Cs₅HF₄ (I4/m), V(Cs)⁰ center (next to 4 F and 2 H), 30-atom cell by DD-RSH-CAM → calculated largest energy gap near the Fermi level 4.651 eV, calculated gap between the highest occupied and lowest unoccupied levels 1.577 eV, cell spin magnetic moment 1 μ_B, maximum atom-resolved spin moment 0.577 μ_B
SrB₂F₈ (C2/m) by DD-r²SCANH → calculated largest energy gap near the Fermi level 14.88 eV, calculated gap between the highest occupied and lowest unoccupied levels 14.88 eV
ordered Hf₀.₂₅Zr₀.₇₅O₂ (I4̄2m), V(Hf)⁰ center, 48-atom cell by HSE06 → calculated largest energy gap near the Fermi level 2.900 eV, calculated gap between the highest occupied and lowest unoccupied levels 2.253 eV, cell spin magnetic moment 4 μ_B, maximum atom-resolved spin moment 0.709 μ_B
Co₂B₂O₅ (P1̄) by HSE06 → calculated largest energy gap near the Fermi level 4.458 eV, calculated gap between the highest occupied and lowest unoccupied levels 4.458 eV, maximum atom-resolved spin moment 2.706 μ_B
SrCu₂GeS₄ (P3₂21), Srᵢ⁰ center, 24-atom cell by DD-RSH-CAM → calculated largest energy gap near the Fermi level 2.327 eV, calculated gap between the highest occupied and lowest unoccupied levels 2.327 eV; vs lab value: undoped SrCu2GeS4 (trigonal): band gap = 2.8 eV
wurtzite InN, Ag(In) center, 1 in 18 by HSE06 (remark: doubtful: the moment doesn't fit the electron count, so bands are partly filled on this k-mesh) → calculated largest energy gap near the Fermi level 0.318 eV, calculated gap between the highest occupied and lowest unoccupied levels 0.000 eV, cell spin magnetic moment 2.25 μ_B, maximum atom-resolved spin moment 0.471 μ_B; vs lab value: undoped InN (wurtzite, P63mc): band gap = 0.7 eV (298 K, approximate)
ordered In₀.₂₅Ga₀.₁₂₅Al₀.₆₂₅N (Cm), Sc(In) center (site 1 of 2), 1 in 4 by r2SCAN → calculated largest energy gap near the Fermi level 2.782 eV, calculated gap between the highest occupied and lowest unoccupied levels 2.782 eV
MgB₇ (C2/m), N(B) center (site 2 of 5), 1 in 56 by LDA → calculated largest energy gap near the Fermi level 0.914 eV, calculated gap between the highest occupied and lowest unoccupied levels 0.167 eV; vs lab value: undoped MgB7 (Imma): band gap = 1.9 eV (single crystal, UV-vis spectroscopy)
Si₃C (R3), N(C) center (site 3 of 3), 1 in 12 by HSE06 (remark: doubtful: a missing or small moment may come from starting with too little spin, or none) → calculated largest energy gap near the Fermi level 0.610 eV, calculated gap between the highest occupied and lowest unoccupied levels 0.000 eV
AgCNS (Pnnm), Se(S) center, 12.5% Se by HSE06 → calculated largest energy gap near the Fermi level 3.336 eV, calculated gap between the highest occupied and lowest unoccupied levels 3.336 eV; vs lab value: AgCNS (C2/c): band gap = 3.4 eV (powder, nanostructure, diffuse reflectance)
Ca2LaTaO6 (R-3), Mo substituting for Ta, 1 in 7 by r²SCAN+D3(BJ)-ATM → calculated largest energy gap near the Fermi level 2.492 eV, calculated gap between the highest occupied and lowest unoccupied levels 0.650 eV
HfSn₂S₃Se₃ (P3m1) by HSE06+D3(BJ) → calculated largest energy gap near the Fermi level 1.367 eV, calculated gap between the highest occupied and lowest unoccupied levels 1.367 eV
MgSeO₄ (I4̄), vanadium dopant on a selenium site, 1 in 8 by HSE06 (remark: doubtful: the cells may be in different spin or electronic states, so their differences needn't come from the stated change) → calculated largest energy gap near the Fermi level 4.308 eV, calculated gap between the highest occupied and lowest unoccupied levels 0.977 eV
ordered In₀.₂₅Ga₀.₇₅P₀.₇₅Sb₀.₂₅ (Pm) by HSE06 → calculated largest energy gap near the Fermi level 0.579 eV, calculated gap between the highest occupied and lowest unoccupied levels 0.579 eV
HfV2O6 (C2/m), Al substituting for V, 1 in 6 by r2SCAN (remark: doubtful) → calculated largest energy gap near the Fermi level 1.601 eV
K₃BP₂ (C2/c), Arᵢ⁰ center, 24-atom cell by HSE06 → calculated largest energy gap near the Fermi level 2.299 eV, calculated gap between the highest occupied and lowest unoccupied levels 2.299 eV
double perovskite Cs₂NaBiCl₆, V(Cl)⁰ center, 30-atom cell by r²SCAN+D4 → calculated largest energy gap near the Fermi level 2.096 eV, calculated gap between the highest occupied and lowest unoccupied levels 1.043 eV; vs lab value: undoped Cs2NaBiCl6 (Fm-3m): optical gap = 3.1 eV (powder, diffuse reflectance)
Cs₂PoCl₂Br₄ (I4/mmm), Te(Po) center, 1 in 4 by r²SCANh → calculated largest energy gap near the Fermi level 3.244 eV, calculated gap between the highest occupied and lowest unoccupied levels 3.244 eV
Li₂AgTlCl₆ (R3), Ti(Tl) center, 1 in 4 by LDA → calculated largest energy gap near the Fermi level 0.782 eV, calculated gap between the highest occupied and lowest unoccupied levels 0.000 eV
α-Y₂Si₂O₇, V(O)⁰ center (site 10 of 14), 44-atom cell by PBEsol → calculated largest energy gap near the Fermi level 3.585 eV, calculated gap between the highest occupied and lowest unoccupied levels 3.585 eV
ordered GeZr₀.₅Ti₀.₅O₃ (R3m) by DD-RSH-CAM → calculated largest energy gap near the Fermi level 4.134 eV, calculated gap between the highest occupied and lowest unoccupied levels 4.134 eV
MgS (Pmmn) by HSE06 → calculated largest energy gap near the Fermi level 4.460 eV, calculated gap between the highest occupied and lowest unoccupied levels 4.460 eV
Ba₂CdWO₆ (I4/m) by LAK → calculated largest energy gap near the Fermi level 3.743 eV, calculated gap between the highest occupied and lowest unoccupied levels 3.743 eV
ordered PtS₁.₅Se₀.₅, Bi(Pt) center (site 3 of 3) in a sheet, 1 in 12 by r2SCAN → calculated largest energy gap near the Fermi level 1.155 eV, calculated gap between the highest occupied and lowest unoccupied levels 0.000 eV